Computed values

Compound	Symmetry	System	Method	Remark	Result	observed
ZrSSe	-	sheet, +3% biaxial strain in its plane	DFT (PBEsol)	doubtful	ionization potential 5.96 eV	-
ordered Ba0.5Sr0.5SnSe3	Imm2	-	DFT (PBEsol)	without LO-TO splitting	highest zone-center phonon 203 cm-1	-
Ni3ZnO4	Pm-3n	-	SevenNet-0 (machine-learned potential)	-	lowest optical phonon at the zone centre (negative if imaginary) -369.9 cm⁻¹	-
ordered Hg0.25Zn0.75Se0.5Te0.5	P3m1	+3% biaxial strain in the (0001) plane	HSE06+D3(BJ)	-	calculated band gap 0.54 eV	-
WTiSi2	Pmc21	-	DFT (PBEsol)	-	density of states within about 0.2 eV of the Fermi level 0.696 states/eV per atom	-
NbAs	I41md	+3.6% uniaxial strain along [001]	SevenNet-l3i5 (machine-learned potential)	without LO-TO splitting	highest zone-center phonon 238 cm-1	unstrained NbAs (body-centred tetragonal, non-centrosymmetric (C4v), I41md): highest zone-centre phonon 275 cm⁻¹ (single crystal, 300 K, Raman spectroscopy)
ZrSiC2	P3m1	-	DFT (PBE)	-	lowest optical phonon at the zone centre (negative if imaginary) 31.04 cm⁻¹	-
ZrMoN2	P-6m2	+1% uniaxial strain along [1-100], other dimensions held	PET-OMAD-S (machine-learned potential)	-	energy relative to the unstrained cell 1.343 meV/atom; uniaxial stress, positive in tension 4.022 GPa	-
SnGeSi2O8	P3	at 6 GPa	r2SCAN+D3(BJ)	-	electron effective mass 0.55 m_e	-
Pb2BiTaO6	R-3	-	DFT (r2SCAN)	-	hole mass (harmonic mean over directions) 0.497 m_e	-
MoReS3Se	Pmm2	-	rev-vdW-DF2	-	calculated band gap 0.00 eV	-
beta-quartz GeO2	P6222	-	DFT (PBEsol)	-	formation energy -1.59 eV/atom	GeO2 (phase not stated): formation enthalpy -580 kJ/mol (298 K)
TiRuTe	F-43m	+4.5% biaxial strain in the (111) plane	DFT (r2SCAN)	-	lattice constant a 6.209 Å; density 7.710 g/cm³; mean distance to the nearest neighbour 2.556 Å; shortest distance from Ru to its first shell of neighbours 2.509 Å; longest distance from Ru to its first shell of neighbours 2.746 Å; strain normal to the (111) plane -4.160 %	-
ilmenite-type ZnSiO3	R-3	-	r2SCAN+SOC	-	calculated smallest direct gap 4.925 eV	-
ordered PbS0.5Se0.5	P4/nmm	-0.8% uniaxial strain along [001]	DFT (PBEsol)	doubtful	energy relative to the unstrained cell 0.847 meV/atom	-
ordered CrP0.5Sb0.5	P-6m2	on the lattice of Cr2PAs	DFT (PBE)	-	magnetic moment 0.94 μB/atom	-
WMoTe4	-	sheet, +3% uniaxial strain along a shortest lattice vector	DFT (PBE)	doubtful	energy relative to the unstrained cell 7.345 meV/atom	-
MgSnS2	P4/nmm	at 2 GPa	r2SCAN+rVV10	-	electron effective mass 0.72 m_e	-
Pd3NiGeSi3	Pm	-	DFT (r2SCAN)	-	volume 14.4 Å³/atom	-
ordered ZnSe0.5Te0.5	R3m	-	DFT (PBEsol)	-	lattice constant a 4.145 Å; lattice constant c 20.29 Å; density 5.568 g/cm³; mean distance to the nearest neighbour 2.490 Å; shortest distance from Se to its first shell of neighbours 2.437 Å; longest distance from Se to its first shell of neighbours 2.502 Å	-
Sb2GaP3	P-6m2	-	DFT-LDA	-	density of states within about 0.2 eV of the Fermi level 0.350 states/eV per atom	-
Rb2SeCl3I3	R3m	-	hybrid DFT (HSE06)	-	calculated smallest direct gap 2.313 eV	-
ordered W0.75Mo0.25S1.75Se0.25	P3m1	-	MACE-MPA-0+D3(BJ) (machine-learned potential)	-	volume 18.2 Å³/atom	-
Na4BN2Cl	P4/mmm	on the lattice of Cu4BN2Cl	PET-MAD-S 1.6 (machine-learned potential)	-	lowest optical phonon at the zone centre (negative if imaginary) 49.06 cm⁻¹	-